Simulation summary

InAl3As4 (space group P-43m, #215), +2.25% uniaxial strain along [001]; PET-OMAD-S (machine-learned potential); cell volume per atom: 24.3 Å³/atom
InGaPAs (space group R3m, #160), +0.5% biaxial strain in the (0001) plane; r²SCAN+D3(BJ); cell volume per atom: 24.2 Å³/atom
K5AgTe3 (space group P-62m, #189); r²SCAN; cell volume per atom: 43.9 Å³/atom
Cu2PbO2 (space group C2/c, #15); GGA-PBE (remark: doubtful: it includes the strain energy of another functional's geometry); formation energy: -0.65 eV per atom
Zr2NbN3 (space group C2/c, #15); GGA-PBE; D(E) averaged from about 0.4 eV below to about 0.4 eV above EF: 0.362 states/eV per atom; ΔE vs. Immm order: -1.997 meV per atom
HfZrN2F2 (space group P-4m2, #115), +3% uniaxial strain along [110], other dimensions held; GGA-PBEsol; E(ε) − E(0): 13.23 meV per atom; longitudinal stress in uniaxial tension (+) or compression (−): 12.94 GPa
CdFeTe2 (space group P-4m2, #115), +3% biaxial strain in the (001) plane; GGA-PBE; cell volume per atom: 32.0 Å³/atom
wurtzite GaN (space group P63mc); GGA-PBE; cell volume per atom: 11.8 Å³/atom; vs lab value: volume = 11.52 Å³/atom (diffraction)
Co2NiSi6 (space group I4/mmm, #139), +1.2% biaxial strain in the (001) plane; GGA-PBE; out-of-plane strain ε⊥ for the (001) orientation: -1.405 %
CsCl-type MnPd; r²SCAN (remark: not the ground state; doubtful); mean Fermi speed: 5.421 10⁵ m/s
ScI3 (space group P-31m, #162); PET-OMAD-S+D3(BJ) (machine-learned potential); G_VRH: 12.50 GPa; VRH Young's modulus: 30.53 GPa; elastic stiffness coefficient c11: 42.10 GPa; elastic stiffness coefficient c12: 10.38 GPa; elastic stiffness coefficient c13: 6.65 GPa; elastic stiffness coefficient c33: 33.98 GPa
hexagonal Na3Sb (space group P63/mmc); PET-OMat-S (machine-learned potential); cell volume per atom: 29.9 Å³/atom; vs lab value: volume = 29.48 Å³/atom (diffraction)
Ti2NbMoS8 (space group C2/m, #12), -0.5% biaxial strain in the (100) plane; CHGNet 0.3.0 (machine-learned potential); E(ε) − E(0): 0.202 meV per atom; average in-plane normal stress (+ tensile, − compressive): -0.371 GPa
TiMo3N4 (space group P-6m2, #187), +3% biaxial strain in the (11-20) plane; r²SCAN; out-of-plane strain ε⊥ for the (11-20) orientation: -1.608 %
Hf2Zr2TiO10 (space group R-3m, #166); r²SCAN (remark: doubtful: it includes the strain energy of another functional's geometry); formation energy: -3.56 eV per atom
Cs3K3O2Br2 (space group Fmmm); GGA-PBE; electron effective mass m*: 0.35 mₑ
Na2Sn2O5 (space group P4/mmm); GGA-PBE; cell volume per atom: 14.2 Å³/atom
In2NSb (space group P3m1), on the lattice of In2NAs; LDA; D(E) averaged from about 0.2 eV below to about 0.2 eV above EF: 0.295 states/eV per atom
wurtzite ZnTe (space group P63mc), -0.5% biaxial strain in the (0001) plane; GGA-PBE; lattice parameter a: 4.338 Å; c-axis lattice parameter: 7.194 Å; density: 5.467 g/cc; mean distance to the closest neighbouring atom: 2.667 Å; shortest center-to-vertex distance in the Te coordination polyhedron: 2.667 Å; longest Te bond length in the first coordination shell: 2.680 Å; vs lab value: unstrained ZnTe (F-43m): density = 5.7 g/cm³ (300 K); unstrained ZnTe (hexagonal high-temperature form, P63mc): a = 4.31, c = 7.09 Å (high-temperature form, above 430 C)
Ga4PSb2As (space group Pm, #6), on the lattice of In4PSb2As; GGA-PBEsol; mean distance to the closest neighbouring atom: 2.615 Å; mean Ga-site bond distance (CN = 4): 2.709 Å
La2NiAlO6 (space group P4/mmm); GGA-PBE; magnetization M: 0.02 μB per atom
SrZnSn2O6 (space group P4/mmm, #123); r²SCAN; lowest optical phonon frequency at Γ (imaginary shown as negative): -206.3 cm⁻¹
InGa3Se3S (space group P3m1, #156), +1.5% uniaxial strain along [0001]; PBE+D3(BJ) (remark: doubtful); direction-averaged optical dielectric constant: 7.454
Sc2GaAlS6 (space group R3), +2% uniaxial strain along [0001]; GGA-PBEsol; lattice parameter a: 6.258 Å; c-axis lattice parameter: 17.12 Å; density: 3.251 g/cc; mean distance to the closest neighbouring atom: 2.411 Å; shortest center-to-vertex distance in the Ga coordination polyhedron: 2.382 Å; longest Ga bond length in the first coordination shell: 2.649 Å
Cu4Al3 (space group C2/m, #12); LDA; theoretical band gap: 0.00 eV; vs lab value: Cu4Al3 (monoclinic): band gap = 0 eV (metallic, no gap)
Pb2HfSnO6 (space group I4/m, #87), +1.6% biaxial strain in the (100) plane, other dimensions held; GGA-PBEsol; mean distance to the closest neighbouring atom: 2.198 Å; shortest center-to-vertex distance in the Pb coordination polyhedron: 2.670 Å; longest Pb bond length in the first coordination shell: 3.209 Å
InP (space group R-3m); HSE06@PBE; theoretical band gap: 1.10 eV; vs lab value: InP (zincblende, F-43m): band gap = 1.34 eV (298 K, direct)
In3Ga2Sb3As2 (space group Imm2, #44); GGA-PBE; cell volume per atom: 31.4 Å³/atom
Ga2AlPAs2 (space group P3m1); MACE-MPA-0 (machine-learned potential); lowest optical phonon frequency at Γ (imaginary shown as negative): 57.82 cm⁻¹
In4PAs3 (space group P3m1, #156); GFN1-xTB (tight binding); incompressibility: 56 GPa
NbCl5 (space group Immm, #71); PET-OMat-S (machine-learned potential) (remark: doubtful: it includes the strain energy of another functional's geometry); ΔE relative to I4/m: 337.8 meV per atom
GaSb; HSE; theoretical direct gap Eg,dir: 0.295 eV; vs lab value: band gap = 0.7 eV (ZnS type, 298 K)